DFT results

Li4Au2SnPb [R3m] by r²SCAN => near-Fermi-level density of states (DOS, window half-width ≈ 0.2 eV) 0.248 states/eV per atom
Pt2Sn2S7Se [Cm], +3% [100] uniaxial strain, lateral dimensions fixed by r²SCAN+D3(BJ) => harmonic average of the effective mass of holes over crystal directions 1.183 m_e, strain energy 1.716 meV/atom, tension-positive uniaxial stress 0.900 GPa
SnCaF6 [R-3] by PBE (remark: doubtful) => lattice constant a 5.896 Å
HgMgSeTe [R3m] by LAK => atomic volume 32.7 Å³ per atom
Na2O [P63/mmc] by HSE06 => computed minimum direct energy gap 2.893 eV
MoLaCsO5 [P4/nmm], P = 6 GPa by PBEsol => atomic volume 16.2 Å³ per atom
GeSe, sheet, on the lattice of GeS by PBE => avg. NN distance rNN 2.565 Å, vertical height h between the lowest and highest atoms 2.554 Å, ⟨dNN⟩ (Se site, 3-fold coordination) 2.567 Å
CdAg5Ge2 [Pmm2] by r²SCAN => E_f 0.12 eV per atom
HfO2 [P-3m1] by PBE+D3(BJ) => computed minimum direct energy gap 4.919 eV [experimental value: HfO2 (phase not stated): smallest direct gap 5.9 eV]
rutile GeO2 [P42/mnm], P = 8 GPa by MACE-MPA-0+D3(BJ) (machine-learned potential) => bulk modulus K 252 GPa [experimental value: GeO2 (rutile, P42/mnm) at ambient pressure: bulk modulus 258 GPa (K' assumed 7)]
RuTiSr2O6 [P4/mmm] by r²SCAN => magnetic moment 0.20 Bohr magnetons per atom
PtWSe4 [P3m1] by rVV10 => atomic volume 22.5 Å³ per atom
In2CS [P3m1], +2% biaxial strain in the (0001) plane by MACE-MPA-0 (machine-learned potential) => strain energy 5.639 meV/atom, mean in-plane stress σ∥ (positive = tensile) 2.071 GPa
ScGaSi2O7 [C2] by PBE (remark: doubtful: it includes the strain energy of another functional's geometry) => E_f -2.67 eV per atom
zinc-blende ZnSe by PBE (remark: without LO-TO splitting) => highest Γ-point phonon frequency 194 cm^-1 [experimental value: highest zone-centre phonon 205 cm⁻¹ (zinc blende, powder, 300 K, Raman scattering)]
WTiN [P31m] by LDA => atomic volume 11.6 Å³ per atom
Tl2Cs2I3Cl3 [R3m], +1% biaxial strain parallel to (0001), zero out-of-plane strain by GLLB-SC => computed energy band gap 1.18 eV
ZrN [P63/mmc], -1% biaxial strain in the (11-20) plane by SCAN (remark: doubtful) => Fermi-surface average of vF 4.762 10⁵ m/s
GeZr2SiO8 [Cmmm], Cmm2 atomic arrangement with 80% mixed pairs by MACE-MPA-0 (machine-learned potential) => atomic volume 11.0 Å³ per atom
BaSrHf2O6 [P4/mmm], at 10 GPa by PBE => atomic volume 13.8 Å³ per atom
GeSi2O6 [C2/c] by PBE => density 3.678 g/cc, avg. NN distance rNN 1.656 Å, lattice constant a 9.497 Å, unit-cell parameter b 8.562 Å, c-axis length 5.316 Å, interaxial angle β in the conventional cell 110.1 deg
Cu3Pd7 [C2] by PET-OMat-S (machine-learned potential) => atomic volume 14.4 Å³ per atom
Pt3TiSi4 [Pm] by PET-OMAD-S (machine-learned potential) => wavenumber of the lowest-lying optical phonon at the Brillouin zone centre (negative if imaginary) 64.80 cm^-1
NbKO3 [Pm-3m], +2.25% equibiaxial strain in (001) by PBEsol (remark: without LO-TO splitting) => highest Γ-point phonon frequency 486 cm^-1 [experimental value: unstrained NbKO3 (cubic, Pm-3m): highest zone-centre phonon 815 cm⁻¹ (1180 K, LO3 mode, IR reflectance)]